According to r2SCAN, Ca₄BiO(BO₃)₃ [Cm, monoclinic] has a mean atomic volume of 12.8 Å3/atom. According to PBE, fluorite cadmium fluoride has a mean atomic volume of 13.7 Å3/atom. In the lab, it shows a volume of 13.03 Å³/atom (diffraction). At the r2SCAN level, Li₇SbSi₂O₁₀ [C2/m, monoclinic] shows a mean atomic volume of 8.2 Å3/atom. According to rev-vdW-DF2, MgH₂F₄ [P2₁/c, monoclinic] has a mean atomic volume of 9.8 Å3/atom. At the r2SCAN level, CuCr₂O₄(SO₄)₂ [P2₁/c, monoclinic] shows a mean atomic volume of 11.3 Å3/atom. At the PBE level, Lu₂WRu₃ [P3̄m1, trigonal] shows a mean atomic volume of 17.1 Å3/atom. According to r²SCAN+rVV10, ordered CaMg₁.₅Cd₀.₅As₂ [P3m1, trigonal] has a mean atomic volume of 23.2 Å3/atom. According to r2SCAN, LiGe₂N₃ [Cmc2₁, orthorhombic] has a mean atomic volume of 11.0 Å3/atom. At the r2SCAN level, Th2Rh3Ge [P63/mmc] shows a mean atomic volume of 18.7 Å3/atom. At the PBE level, NaYF4 [P3] shows a mean atomic volume of 12.6 Å3/atom. At the PBE level, BaEr₂O₄ [Fd3̄m, cubic] shows a mean atomic volume of 17.4 Å3/atom. According to r2SCAN, OsO₃ (osmium trioxide) [Pmmm, orthorhombic] has a mean atomic volume of 13.5 Å3/atom. At the r²SCAN+rVV10 level, Mn₂O₃(OH) [Pmn2₁, orthorhombic] shows a mean atomic volume of 9.1 Å3/atom. According to PBE, SrRuO4 [I41/a] has a mean atomic volume of 15.1 Å3/atom. At the r2SCAN level, Mn₂O₃ (manganese sesquioxide) [I4/m, tetragonal] shows a mean atomic volume of 12.2 Å3/atom. When Mn2O3 (Ia-3) is measured, the volume is 10.45 Å³/atom (diffraction). According to r²SCAN+rVV10, LaBi₂ [Cmcm, orthorhombic] has a mean atomic volume of 31.9 Å3/atom. At the PBE level, NaBaBO₃ [C2/m, monoclinic] shows a mean atomic volume of 13.9 Å3/atom. Experiment gives NaBaBO3 (C2/m) a volume of 13.52 Å³/atom (296 K, diffraction). According to r²SCAN+rVV10, Sr₂PtH₂ [I4/mmm, tetragonal] has a mean atomic volume of 19.1 Å3/atom. According to r²SCAN+rVV10, KNi2P2 [P4/mmm] has a mean atomic volume of 17.8 Å3/atom. According to r2SCAN, Lu₂CoIn [Fm3̄m, cubic] (without spin polarization) has a mean atomic volume of 20.9 Å3/atom. At the HSE06 level, Hg₂HfF₈ [Cc, monoclinic] shows a mean atomic volume of 13.3 Å3/atom. At the r²SCAN+rVV10 level, KRhO2 [R-3m] shows a mean atomic volume of 12.4 Å3/atom. At the r2SCAN level, LiTl₂AlF₆ [Fm3̄m, cubic] shows a mean atomic volume of 13.5 Å3/atom. According to r2SCAN, Li₂VO₃ [R3̄c, rhombohedral] has a mean atomic volume of 8.0 Å3/atom. According to PBE, Mn₃RhSi [P2₁, monoclinic] has a mean atomic volume of 12.9 Å3/atom. According to r2SCAN, KInOF2 [P4/mmm] has a mean atomic volume of 15.2 Å3/atom. According to r2SCAN, LiLaSi₂O₆ [C2/c, monoclinic] has a mean atomic volume of 11.8 Å3/atom. According to PBE, ScNiBe₂ [Cmcm, orthorhombic] has a mean atomic volume of 12.7 Å3/atom. At the r²SCAN+rVV10 level, Sm₄N₂S₃ [C2/m, monoclinic] shows a mean atomic volume of 22.5 Å3/atom. Measurements on it find a volume of 22.37 Å³/atom (diffraction). According to r²SCAN+rVV10, CuNiS₄ [P2₁/c, monoclinic] has a mean atomic volume of 15.4 Å3/atom. At the r²SCAN+U+rVV10 level, MnSe₂O₅ [C2/c, monoclinic] shows a mean atomic volume of 13.8 Å3/atom. Experimentally, MnSe2O5 (Pbcn) has a volume of 14.21 Å³/atom (diffraction). At the r2SCAN level, NiZrS₂ [P3m1, trigonal] shows a mean atomic volume of 17.0 Å3/atom.